{"compound": "Ti2ZrPb3O9", "space_group": "No. 65", "method": "r2SCAN+rVV10", "remark": "doubtful", "orientationally averaged effective hole mass (harmonic average) [m_0]": 0.497}
{"compound": "PbPSe3", "system": "sheet", "method": "r2SCAN meta-GGA", "ionization potential [eV]": 5.93}
{"compound": "In2KCP", "space_group": "No. 99", "system": "biaxial ε_∥ = -2.25%, (110) plane", "method": "MACE-MPA-0 (machine-learned potential)", "E_strain [meV per atom]": 4.622, "direction-averaged in-plane stress σ_ip (positive for tension) [GPa]": -1.147}
{"compound": "Mo2W", "space_group": "No. 164", "system": "biaxial ε_∥ = +0.5%, (0001) plane", "method": "PET-MAD-S 1.6 (machine-learned potential)", "remark": "without LO-TO splitting", "ω_max(Γ) [1/cm]": 195}
{"compound": "AlGaInAs3", "space_group": "No. 156", "method": "DFT (PBE)", "remark": "doubtful", "single-crystal elastic constant C44 [GPa]": 28.80, "Poisson's ratio from the Hill-averaged bulk and shear moduli": 0.274, "Vickers hardness (empirical model) [GPa]": 4.534, "longitudinal sound speed in the polycrystalline material [km/s]": 4.520, "aggregate shear-wave velocity V_S [km/s]": 2.523, "elastic Debye temperature θ_D [K]": 283.8}
{"compound": "B2 CdLa", "method": "r2SCAN+rVV10", "single-crystal elastic constant C44 [GPa]": 34.42, "Poisson's ratio from the Hill-averaged bulk and shear moduli": 0.313}
{"compound": "AlGaO3", "space_group": "No. 161", "method": "PBE0@PBE", "calculated electronic band gap [eV]": 6.42, "experiment": "AlGaO3 (alloy, R-3c): band gap 6.45 eV (film, XPS energy-loss onset)"}
{"compound": "BaCaW2O8", "space_group": "I-4", "method": "DFT-LDA", "atomic volume [Å³ per atom]": 14.1}